Calculated properties

crystal & space group & case & method & remark & result & measured \\
\hline
(010) YGe2NbO6 surface & Amm2, #38 & 6.2 Å film & SOGGA & - & ionization potential (IP) 6.25 eV & - \\
RbFeO6I & P312 & neutral O interstitial, 27-atom cell, from the pure elements & r²SCAN & - & E_f 2.96 eV & - \\
(010) Ba2ZnAl2 surface & Immm, #71 & 13.7 Å film & vdW-DF & doubtful: it includes the strain energy of another functional's geometry & specific surface energy 0.82 J/m^2 & - \\
tetragonal Fe2B & I4/mcm, #140 & - & GGA-PBEsol & - & mean atomic volume 8.6 A^3/atom & volume 9.24 Å³/atom (diffraction) \\
SrMg4Y3 & P4/mmm, #123 & Li at the Mg position, 1 in 16 & r²SCAN & - & ΔE_sub 0.45 eV & - \\
(110) BaCaCdPAs surface & Cmc2_1, #36 & 12.7 Å film & SCAN & - & ionization potential (IP) 3.03 eV & - \\
Hf8Ni4AsP3 & Cm & - & HSE & - & computed E_gap 0.00 eV & - \\
Pb2SnSSe2 & Imm2, #44 & - & HSEsol & - & computed lowest direct bandgap 0.286 eV & - \\